Computed values

CuMoO4-III by PET-OMat-S (machine-learned potential) (remark: not the ground state) -> cell volume per atom 11.8 Å3/atom [measured: volume = 11.13 Å³/atom (diffraction)]
tetragonal Sr2NbO4 in I4/mmm, #139 by r²SCAN -> cell volume per atom 14.6 Å3/atom
tetragonal HfTa4Si3 in I4/mcm, #140, (101) facet, d_slab = 4.5 Å by HISS (remark: doubtful: it includes the strain energy of another functional's geometry) -> surface energy 2.18 J/m²
monoclinic Ca2AlF8 in C2/m, #12, (100) facet, d_slab = 13.1 Å by HISS -> calculated electronic band gap 0.00 eV
CsKPdH4 in I-4m2, Rb substituting for Cs, 1 in 4 by MS1 (remark: doubtful: it includes the strain energy of another functional's geometry) -> substitution energy -0.11 eV
MgPt2In in P4/mmm, Hg substituting for In, 1 in 8 by r2SCAN+SOC -> N(E) within ~0.4 eV of E_F 0.253 states/eV per atom
cubic V2CrMn in Fm-3m, #225 by r²SCAN -> N(E) within ~0.4 eV of E_F 0.632 states/eV per atom
monoclinic Zr4S7Se in Cm, #8, two-dimensional structure, 2L by rVV10 -> ionisation energy 6.41 eV
triclinic Cu2ZnSnS3Se in P1, #1, Te substitutional on S (site 2 of 3), 1/12 substitution by HISS -> calculated largest eigenvalue gap in the neighborhood of the Fermi level 1.791 eV, calculated HOMO-LUMO gap 1.791 eV
monoclinic In2Ga4SeS5 in Cm, #8 by HSE06+D3 -> cell length a 19.41 angstrom, b-axis lattice constant 3.700 angstrom, lattice parameter c 9.238 angstrom, ρ_calc 4.278 g/cm^3, mean NN distance 2.388 angstrom, β (conventional cell) 119.0 degrees
monoclinic Sc8Cd3Ag in C2/m, #12 by GGA-PBEsol -> formation energy -0.17 eV/atom
tetragonal Ba2IrO4 in P4/mmm, #123 by r2SCAN-L (remark: not the ground state) -> maximum spin magnetic moment on a single atom 1.597 μB [measured: Ba2IrO4 (I4/mmm): ordered moment = 0.34 μB (for Ir, muon spin rotation)]
monoclinic Rb2TiBr4I2 in C2/m, #12, (010) facet, d_slab = 15.0 Å by r²SCAN -> calculated lowest direct bandgap 1.512 eV
monoclinic Ba4Te3SeS4 in Cm, #8 by rev-vdW-DF2 (remark: doubtful: the gap is so narrow that the bands may be crossed or inverted) -> calculated electronic band gap 0.10 eV
monoclinic BiSb3S2Te4 in Pm, #6, two-dimensional structure, 2L by r2SCAN+D4 (remark: doubtful) -> ionisation energy 4.86 eV
Ba2Al in P-62m, (10-10) surface, 7.6 Å film by HSE06 -> calculated electronic band gap 0.00 eV
hexagonal Y2NiGe3 in P6/mmm, #191, neutral vacant Ni site, 24-atom cell, μ_i = μ_i(pure element) by r²SCAN -> defect formation enthalpy ΔH_f 0.89 eV
MoNi4 in I4/m, (100) surface, 5.7 Å film by LDA -> N(E) within ~0.2 eV of E_F 1.355 states/eV per atom
monoclinic Na2Ga2SSe3 in C2, #5, neutral vacant Na site, 48 atoms/cell by GGA-PBEsol -> calculated largest eigenvalue gap in the neighborhood of the Fermi level 1.996 eV, calculated HOMO-LUMO gap 0.000 eV
TaRh2, thin (001)-oriented layer, thickness ≈ 12 Å, Ni substituted for the outermost Rh by HSE06 -> calculated electronic band gap 0.00 eV
rhombohedral InAlSe3 in R3m, #160, two-dimensional structure, 1L nanosheet by r2SCAN+D3(BJ) -> effective mass of electrons 0.19 m0
CuF3 in R-3c, Au substituting for Cu, 1 in 8 by HSE06 -> calculated HOMO-LUMO gap 0.000 eV
Li2AgAsSeS3 in Cm by GGA-PBEsol -> v_L (polycrystal) 3.910 km s⁻¹, transverse acoustic velocity v_T in polycrystalline form 1.844 km s⁻¹, θ_D from the mean sound velocity 223.9 K
Ni3S2 in R32, (0001) surface, 7.0 Å film by r²SCAN -> N(E) within ~0.2 eV of E_F 0.992 states/eV per atom